orthorhombic In8P7As in Fmm2 was studied in HSE06@PBE, where its computed Eg (direct) equals 1.182 eV.
Within GW (G₀W₀@PBE), SnSiO4 in Cmmm (-1% uniaxial strain along [001]) is found to have a computed electronic band gap of 3.8 eV.
Within PBE+D3(BJ), rhombohedral HfSSe in R3m is found to have a V/N of 23 Å³/atom.
Experimentally, BaCu3O4 (Cmmm) has a = 5.54, b = 10.97, c = 3.94 Å (diffraction, on the paper's own axes). Within LDA, orthorhombic barium copper oxide BaCu3O4 in Cmmm is found to have a cell parameter a of 5.420 Å, a cell parameter along the b axis of 10.85 Å, a c-axis lattice parameter of 3.859 Å, a mass density of 5.737 g/cm3, an average distance from each atom to its closest neighbor of 2.000 Å and a shortest O–neighbor distance in the first coordination shell of 1.886 Å.
Within LAK, trigonal zirconium molybdenum nitride ZrMoN2 in P-3m1 is found to have a N(E) within ~0.2 eV of EF of 0.303 states/eV per atom.
A freestanding sheet of lead tin oxide PbSn3O4 was studied in PBE, where its computed electronic band gap equals 2.8 eV.
Within PET-OMat-S (machine-learned potential), cubic LiAg intermetallic in Pm-3m (in the unit cell of ScAg) (remark: without LO-TO splitting) is found to have a highest Γ-point phonon frequency of 207 cm^-1.
Within LDA, cubic NiCuAl intermetallic in F-43m is found to have a N(E) within ~0.2 eV of EF of 0.538 states/eV per atom and a ⟨vF⟩ of 7.101 10⁵ m/s.
trigonal tantalum molybdenum sulfide Ta4MoS8 in P-3m1 (+0.75% uniaxial deformation along [0001]) was studied in PBE+D3(BJ), where its N(E) within ~0.4 eV of EF equals 0.486 states/eV per atom, its E_strained − E_unstrained equals 0.153 meV atom⁻¹ and its σ_uniaxial (tensile > 0) equals 0.534 GPa.
Within PBEsol, a sheet of SnCl5 is found to have a N(E) within ~0.2 eV of EF of 0.752 states/eV per atom.
tetragonal Au4NCl in I-4m2 was studied in WC, where its N(E) within ~0.2 eV of EF equals 0.236 states/eV per atom.
Ta3NbV2N6 in P321 (+1.6% biaxial strain in the (0001) plane, other dimensions held) was studied in PBEsol (remark: doubtful), where its N(E) within ~0.4 eV of EF equals 0.226 states/eV per atom.
Within PBEsol, NbMnIrNi in Pmm2 (-0.5% uniaxial strain along [100]) is found to have a V/N of 13 Å³/atom.
schafarzikite-type NiSb2O4 was studied in LDA (remark: not the ground state; doubtful: it includes the strain energy of another functional's geometry), where its formation energy per atom equals -1.3 eV atom⁻¹.
orthorhombic In2AlN2As in Imm2 (in the unit cell of In2GaN2As) was studied in SCAN, where its N(E) within ~0.2 eV of EF equals 0.026 states/eV per atom.
Within MACE-MPA-0 (machine-learned potential), tetragonal lead calcium ruthenium oxide PbCaRu2O6 in I-42m (-2% uniaxial deformation along [100]) is found to have a V/N of 12 Å³/atom.
Within PBE, cubic Al4Sb3As in P-43m is found to have a formation energy per atom of -0.2 eV atom⁻¹.
Within WC, monoclinic magnesium zinc oxide MgZn7O8 in Pm (-0.5% uniaxial deformation along [001]) is found to have an electron effective mass of 0.17 m0.
In4GaPAs4 in R3m (+2.4% uniaxial strain along [0001]) was studied in PBEsol, where its average transverse strain equals -0.532 %.
In experiments on WB2 (P63/mmc), the bulk modulus is 349 GPa (powder, ultrasonic). Within PBEsol, AlB2-type WB2 in P6/mmm is found to have a bulk elastic modulus of 341 GPa.
cubic BaSrZrTiO6 in F-43m (ε_biax = +1% in the (001) plane) was studied in r2SCAN, where its E_strained − E_unstrained equals 2.746 meV atom⁻¹ and its ⟨σ∥⟩ (tension positive) equals 3.504 GPa.
Within PBEsol, tetragonal indium lithium selenide InLiSe in P4/mmm is found to have a cell parameter a of 3.681 Å, a c-axis lattice parameter of 5.420 Å, a mass density of 4.540 g/cm3 and an average distance from each atom to its closest neighbor of 2.638 Å.
trigonal yttrium scandium indium nitride YScInN3 in P3m1 (ε_biax = -1.6% in the (10-10) plane) was studied in PBEsol (remark: without LO-TO splitting), where its highest Γ-point phonon frequency equals 602 cm^-1.
Within PBEsol, tetragonal copper thallium selenide Cu2TlSe2 in I4/mmm is found to have a N(E) within ~0.2 eV of EF of 0.450 states/eV per atom, an unscreened plasma energy averaged over polarisation directions of 3.327 eV, an ab-plane unscreened plasma frequency of 3.728 eV, a c-axis Drude plasma frequency of 2.328 eV, a mean ρ0 × λ over crystal directions of 20.66 10⁻¹⁶ Ω m² and a resistivity–mean free path product in the basal plane of 16.26 10⁻¹⁶ Ω m².